Formula; Symmetry; Case; Theory; Remark; Result; expt.
bismuth tantalate (BiTaO4); I4_1/amd; -; HSE06; -; "threshold energy for strong absorption (10 per micrometer) 5.209 eV; reflectivity at 589 nm 12.39 %; refractive index n (λ = 589 nm) 2.087; k at 589 nm 0.000; refractive index n (λ = 193 nm) 2.888; k at 193 nm 1.055"; -
WMnPbO6; P312; -; PBEsol; without LO-TO splitting; maximum zone-center phonon frequency (no LO-TO splitting) 772 cm-1; -
Co8Ir; I4/mmm; -; r2SCAN; -; V/N 11.4 A^3/atom; -
Co4ReY; F-43m; -; r2SCAN; doubtful: two programs disagree under PBEsol; magnetic moment per atom 1.37 μ_B/atom; -
Ni3AgCuGa3; Pmm2; +1.5% biaxial strain in the (100) plane, other dimensions held; SG4; -; near-Fermi-level density of states (DOS, window half-width ≈ 0.2 eV) 0.508 states/eV per atom; -
HfZnO3; R-3; -; HSE06; doubtful: it includes the strain energy of another functional's geometry; E_f -2.77 eV/atom; -
ZrKRbCl6; I-4; -; PBEsol; -; E_f -2.02 eV/atom; -
ordered Mg0.5Cd0.5Cl; R-3m; -; rVV10; -; "cell length a 3.599 Å; cell parameter along the c axis 29.80 Å; ρ 3.094 g/cm3; average nearest-neighbor distance 2.771 Å; minimum pair distance r_min around Cd sites 3.566 Å"; -
TaLuSe4; P2/c; -; MACE-MPA-0 (machine-learned potential); -; frequency of the lowest Γ-point optical mode (negative values denote imaginary frequencies) 21.98 cm-1; -
BeAg2GeSe4; Aem2; -; r2SCAN; -; V/N 23.4 A^3/atom; -
Ag5Pd4; Immm; -; r2SCAN; -; elastic Debye temperature θD 262.4 K; -
C4H3BrN2; P21/c; at 1 GPa; HSE06+D3(BJ); without LO-TO splitting; maximum zone-center phonon frequency (no LO-TO splitting) 3206 cm-1; -
Ga4C3; R-3m; -; SevenNet-0 (machine-learned potential); -; V/N 12.9 A^3/atom; -
HfSiC2; Pmc2_1; -; r²SCAN50; -; computed Eg^dir 3.498 eV; -
Sn2CuAg2Ni3; Pm; -; r2SCAN; -; V/N 14.8 A^3/atom; -
ordered AsGaS1.5Te1.5; R3m; biaxial ε∥ = +0.5%, (0001) plane; r²SCAN+rVV10; -; "strain energy 0.334 meV/atom; mean in-plane stress σ∥ (positive = tensile) 0.523 GPa"; -
C17H22B10; P-1; pressure: 0.5 GPa; r²SCAN+D3(BJ)-ATM; doubtful: the cell isn't fully relaxed; hole effective mass (harmonic mean over directions) 4.440 m_0; -
Hf2Ti2O7; C2/m; using the Lu2Hf2O7 cell parameters; r2SCAN; -; magnetic moment per atom 0.18 μ_B/atom; -
AuCs3Ge4; Pmmn; (001) plane strained biaxially by +2.4%, remaining dimensions unchanged; r2SCAN; doubtful; hole effective mass (harmonic mean over directions) 0.467 m_0; -
CuAuK2Te2; C2/m; -; LDA; -; V/N 31.2 A^3/atom; -
calcium squarate (CaC4O4); I4_1/amd; -; PBEsol; -; V/N 13.5 A^3/atom; -
Zn4RuLu; F-43m; -; rVV10; -; V/N 15.6 A^3/atom; -
C6Cl2N2S4; P2_1/c; biaxial ε∥ = +2.4%, (001) plane; PET-OMat-S+D3(BJ) (machine-learned potential); doubtful: it relaxed to a cell whose proportions differ from the given one's by over 8%; V/N 17.2 A^3/atom; unstrained C6Cl2N2S4 (P21/c): volume = 16.90 Å³/atom (293 K, diffraction)
GaAlNBi; Pmn2_1; -; HSE06; -; near-Fermi-level density of states (DOS, window half-width ≈ 0.2 eV) 0.253 states/eV per atom; -
AuIn8; I4/mmm; -; PBEsol; -; E_f -0.02 eV/atom; -
Au3AgPd4Mo4; C2; -; PBEsol; -; V/N 15.3 A^3/atom; -
SnHf2S2Se4; P3m1; pressure: 1 GPa; r²SCANh; -; computed Eg^dir 2.185 eV; -
Ba3SrO4; Amm2; -; rSCAN; -; computed Eg^dir 2.263 eV; -
In9Au3SrBa2; Fmm2; -; MS-PBEl; doubtful: it includes the strain energy of another functional's geometry; E_f -0.55 eV/atom; -
Fe3NiN4; P-43m; -; rSCAN; -; near-Fermi-level density of states (DOS, window half-width ≈ 0.2 eV) 0.590 states/eV per atom; -
PbSnBi2; Fm-3m; -; r2SCAN; -; "near-Fermi-level density of states (DOS, window half-width ≈ 0.2 eV) 0.627 states/eV per atom; Fermi velocity averaged over the Fermi surface 10.82 10⁵ m/s"; -
AcLi3Sb2; P-3m1; using the Li3AcBi2 cell parameters; PBEsol; -; "average nearest-neighbor distance 2.953 Å; Sb-site bond length averaged over the 4 nearest neighbours 2.857 Å"; -